Calculated properties

ThPt2 [I4/mmm] / DFT (r2SCAN) / volume 21.1 Å³/atom
HfOs [Pm-3m] / DFT (r2SCAN) / volume 17.1 Å³/atom; vs observed: volume 16.99 Å³/atom (diffraction)
lithium hexafluoroplumbate [R-3] / r2SCAN+rVV10 / volume 12.0 Å³/atom
Sc2OsZn [Fm-3m] / r2SCAN+rVV10 / volume 17.0 Å³/atom
AcCu3Zn2 [P6/mmm] / DFT (r2SCAN) / volume 17.3 Å³/atom
rubidium zirconate [Cmc21] / DFT (r2SCAN) / volume 19.6 Å³/atom
BaCd2I6 [Cmmm] / r2SCAN+rVV10 / volume 44.0 Å³/atom
potassium hexabromoplatinate [P4/mnc] / r2SCAN+rVV10 / volume 29.5 Å³/atom; vs observed: K2PtBr6 (Fm-3m): volume 30.80 Å³/atom (diffraction)
CdGeO3 ilmenite [R-3] / DFT (r2SCAN) / volume 11.3 Å³/atom; vs observed: CdGeO3 (C2/c): volume 12.98 Å³/atom (diffraction)
HfO(TeO3) [P21/c] / r2SCAN+D4 / volume 12.8 Å³/atom
In(SeO4)(OH) [Cc] / DFT (r2SCAN) / volume 13.3 Å³/atom
La2TbAl6 [P6/mmm] / BEEF-vdW / volume 23.3 Å³/atom